We ran r2SCAN+SOC on the (10$\bar{1}$0) surface plane of hexagonal MoPt$_{5}$ in P$\bar{6}$2m, hexagonal (slab thickness = 4.1 Å) (remark: doubtful: it includes the strain energy of another functional's geometry) and found that its surface energy is 2.3 J/m2.
We ran v2-sregTM on orthorhombic Y$_{2}$Pt in Pnma, orthorhombic and found that its density of states within about 0.4 eV of the Fermi level is 0.943 states/eV per atom.
When the (111) surface of La6NiSn2 in Fm-3m (17.6 Å film) is calculated with LDA, the work function is 3.0 eV.
We ran r²SCAN on the (100) surface of Hf2NiZnN in P4/nmm (13.6 Å film) and found that its work function is 3.8 eV.
We ran PBEsol on Au substituting for Ir in ZrIr2Cu in P4/mmm (25% Au) and found that its density of states within about 0.4 eV of the Fermi level is 0.294 states/eV per atom.
When the (100) surface of LuBiO3 in Pnma (12.2 Å film) is calculated with GAM, the electron affinity is 3.1 eV.
We ran r2SCAN+D3(BJ) on a two-dimensional structure of trigonal SnP$_{2}$O$_{6}$F$_{2}$ in P$\bar{3}$, trigonal (N = 2 layers) and found that its ionization potential is 9.0 eV.
We ran r²SCAN on Li incorporated on the Bi sublattice (LiBi) in trirutile-type MgBi$_{2}$O$_{6}$ (substitution level 1/8) and found that its net spin moment of the cell is 4 μB and its largest spin moment on one atom is 0.764 μB.
We ran PBEsol on tetragonal BaVNiAs$_{2}$ in I$\bar{4}$m2, tetragonal and found that its density of states within about 0.4 eV of the Fermi level is 0.575 states/eV per atom, its spin polarisation near the Fermi level is 39.84 % and its largest spin moment on one atom is 1.060 μB.
We ran r²SCAN on Ir incorporated on the Rh sublattice (IrRh) in rhombohedral SrRhZnIn in R3m, rhombohedral (substitution level 1/8) and found that its density of states within about 0.4 eV of the Fermi level is 0.511 states/eV per atom.
When rhombohedral Ga$_{7}$Te$_{10}$ in R32, rhombohedral is calculated with PBEsol0, the calculated widest gap near the Fermi level is 2.218 eV and the calculated gap between filled and empty levels is 2.218 eV.
When the (001) surface plane of wolframite-type GaTaO$_{4}$ (slab thickness = 12.4 Å) is calculated with optB86b-vdW, the calculated band gap is 3.0 eV. Experiment gives bulk GaTaO4 (P2/c) a band gap of 4.61 eV (powder, diffuse reflectance).
We ran PBEsol on the (100) surface plane of tetragonal K$_{2}$NaCdF$_{6}$ in I4/m, tetragonal (slab thickness = 9.0 Å) (remark: doubtful: the average over energy may be far from the value at the Fermi level itself, and can even change the other way) and found that its density of states within about 0.2 eV of the Fermi level is 1.225 states/eV per atom.
When neutral Si on the Ge site (SiGe) (site 2 of 2) in monoclinic ZrGe$_{2}$Si$_{3}$N$_{8}$ in Cc, monoclinic (28 atoms per supercell, pure elements as reference) is calculated with r2SCAN+D3(BJ)-ATM, the formation energy is -2.6 eV.
When Pd substituting for Pt (site 1 of 3) in Ta4Pt5Zn in P4/mmm (20% Pd) is calculated with LDA+SOC, the density of states within about 0.4 eV of the Fermi level is 0.557 states/eV per atom.
When Ge incorporated on the As sublattice (GeAs) in orthorhombic Cu$_{3}$AsS$_{2}$Se$_{2}$ in Fmm2, orthorhombic (substitution level 1/4) is calculated with r2SCAN+D3(BJ), the density of states within about 0.4 eV of the Fermi level is 0.325 states/eV per atom.
We ran PBEsol+SOC on Mn substituting for Ge (6-fold site) in Ge3N4 in I41/amd (1 in 12) and found that its net spin moment of the cell is 2.999 μB, its largest spin moment on one atom is 2.779 μB and its largest orbital moment on one atom, in size is 0.010 μB.
When TaVAl in Imma is calculated with PBEsol, the density of states within about 0.4 eV of the Fermi level is 0.832 states/eV per atom.
We ran r2SCAN+rVV10 on monoclinic MnCo$_{2}$Se$_{6}$ in C2/m, monoclinic and found that its density of states within about 0.2 eV of the Fermi level is 0.438 states/eV per atom, its spin polarisation near the Fermi level is 0.95 %, its shear modulus (Hill average) is 21.51 GPa, its Young's modulus (Hill average) is 56.77 GPa, its largest spin moment on one atom is 3.186 μB and its Poisson's ratio (Hill average) is 0.320.
When Sb incorporated on the Bi sublattice (SbBi) in monoclinic Cu$_{2}$BiO$_{4}$ in C2/c, monoclinic (substitution level 1/4) is calculated with SCAN+rVV10, the density of states within about 0.4 eV of the Fermi level is 0.192 states/eV per atom, the spin polarisation near the Fermi level is 49.42 %, the net spin moment of the cell is 5.997 μB and the largest spin moment on one atom is 0.599 μB.
We ran HSE06+D3(BJ) on monoclinic NbTe$_{2}$ in Cm, monoclinic and found that its volume is 24 Å³/atom. In experiments on NbTe2 (C2/m), the volume is 26.20 Å³/atom (diffraction).
When a neutral La vacancy (VLa) (next to 3 Al and 4 Si) in orthorhombic La$_{2}$AlSi in Amm2, orthorhombic (48-atom supercell) is calculated with PBEsol, the density of states within about 0.4 eV of the Fermi level is 0.862 states/eV per atom.
We ran LDA on the (110) surface plane of orthorhombic BaSn$_{2}$Te$_{3}$ in Pmc2$_{1}$, orthorhombic (slab thickness = 12.3 Å) and found that its electron affinity is 4.2 eV.
When monoclinic Mn$_{4}$Co$_{8}$Al$_{2}$SnSi in C2/m, monoclinic is calculated with PBEsol+DMFT, the largest lasting moment of a d shell in the paramagnet is 3.357 μB and the largest instantaneous moment of a d shell is 3.547 μB.